Simulation summary

In4Al3Sb2As5 in R3m, biaxial ε_∥ = -0.8%, (10-10) plane | r²SCAN | V/N 27.6 Å³/atom
Cu2HfSSe2 in C2/m, -2.4% uniaxial strain along [010] | HSE | V/N 20.1 Å³/atom
SrCoZn3 in Pm-3m, pressurized to 15 GPa | r²SCAN | V/N 17.0 Å³/atom
Au2CdPbS4 in Pmn2_1 | GGA-PBEsol | V/N 24.0 Å³/atom
Rb2MnI4 in I4/mmm | GGA-PBEsol (remark: not the ground state) | V/N 41.4 Å³/atom
InGeTe3 in P-31m, biaxial ε_∥ = +0.5%, (0001) plane | rev-vdW-DF2 | V/N 32.1 Å³/atom
TaPt2S3Se3 in Cm | rev-vdW-DF2 | V/N 20.3 Å³/atom
TaPt2Cu in P4/mmm | GGA-PBEsol | V/N 14.6 Å³/atom
InCuS in R-3m | MACE-MPA-0 (machine-learned potential) | V/N 25.4 Å³/atom
SrAu3Ge in P4/nmm | SevenNet-0 (machine-learned potential) | V/N 23.2 Å³/atom [observed: volume 21.52 Å³/atom (110 K, diffraction)]
BiAs5S2Te7 in Cm | rVV10 | V/N 29.1 Å³/atom
Lu2RuIr in Fm-3m | r²SCAN | V/N 18.3 Å³/atom
Zr5SSe9 in P3m1 | HSE06+D3 | V/N 25.7 Å³/atom
Mn2TiS4 in Cm, biaxial ε_∥ = +0.8%, (001) plane | PET-OMat-S (machine-learned potential) | V/N 15.9 Å³/atom
Ca2OsBiO6 in R-3 | GGA-PBEsol | V/N 13.7 Å³/atom
Ge6Se5Te in C2/m, +1.5% uniaxial deformation along [100] | PET-MAD-S 1.6 (machine-learned potential) | V/N 23.9 Å³/atom
C24H10F24N10Rh2 in P-1 | rVV10 | V/N 12.0 Å³/atom [observed: volume 12.58 Å³/atom (100 K, diffraction)]
CdZn3Se3Te in Imm2 | GAM | V/N 28.1 Å³/atom
SrCuSF in P4/nmm | GGA-PBEsol | V/N 16.3 Å³/atom [observed: volume 16.94 Å³/atom (diffraction)]
Pb3Zn3Se5Te in P3m1 | SevenNet-0 (machine-learned potential) | V/N 31.6 Å³/atom
FeGaSn in Pmmm | r²SCAN (remark: not the ground state; doubtful) | V/N 16.9 Å³/atom
Ba5Hf4O13 in I4/mmm, -2% uniaxial deformation along [001] | GGA-PBEsol | V/N 14.7 Å³/atom
C10H5FN2 in P-1, pressurized to 1.5 GPa | LDA | V/N 9.3 Å³/atom [observed: C10H5FN2 (P-1) at ambient pressure: volume 11.77 Å³/atom (293 K, diffraction)]
Ir5NiCu4 in P3m1 | HSEsol | V/N 12.8 Å³/atom